DFT results

compound	symmetry	method	volume per atom [Å3/atom]	experiment
GaSbO4·H2O	P-1	r²SCAN	10.8	-
YNi2Si2	I4/mmm	r²SCAN	14.8	volume 14.97 Å³/atom (diffraction)